Calculated properties

crystal; symmetry; case; observed; method; remark; ω_max(Γ) [cm⁻¹]
Ti3AlB; Pm-3m; -; -; LDA; without LO-TO splitting; 733
orthorhombic VTi2Si3; Amm2; +1.6% biaxial (100) strain at constant perpendicular cell length; -; PBEsol; without LO-TO splitting; 391
rhombohedral PtTi4; R-3m; with the lattice vectors of V4Pt; -; r2SCAN; without LO-TO splitting; 324
monoclinic Mg6S5Te; Cm; -; -; PBEsol; without LO-TO splitting; 375
rhombohedral ReNaCl6; R-3; -; -; PET-OMat-S (machine-learned potential); without LO-TO splitting; 359
VW2; I4/mmm; -; -; PBEsol; without LO-TO splitting; 308
monoclinic NiZn5O6; C2/m; shear strain of +1.5% between the [100] and [010] directions; -; HSE06; without LO-TO splitting; 542
TlSe-type InTlTe2; -; -; -; r2SCAN; without LO-TO splitting; 186
cubic AuMoTi2; Fm-3m; -; -; r2SCAN; without LO-TO splitting; 238
rhombohedral InAgTe2; R3m; -; InAgTe2 (I-42d): highest zone-centre phonon 168 cm⁻¹ (far-infrared reflectivity); HSE06; without LO-TO splitting; 194
tetradymite-type Sb2SeTe2; R-3m; -; highest zone-centre phonon 168 cm⁻¹ (rhombohedral tetradymite-type, 300 K, polarised micro-Raman); vdW-DF3-opt2; without LO-TO splitting; 174
tetragonal Au2RbCs; P4/mmm; -; -; PBEsol; without LO-TO splitting; 89
TiWCoCu; Pmmm; -; -; PBEsol; without LO-TO splitting; 333
Li2O; Fm-3m; -; highest zone-centre phonon 520 cm⁻¹ (antifluorite, powder, Raman spectroscopy); LDA; without LO-TO splitting; 561
rhombohedral CdSrO2; R-3m; -; -; PET-OMat-S (machine-learned potential); without LO-TO splitting; 418
orthorhombic RbCsTe2; Pmc21; -1% biaxial strain parallel to (001); -; r2SCAN; without LO-TO splitting; 170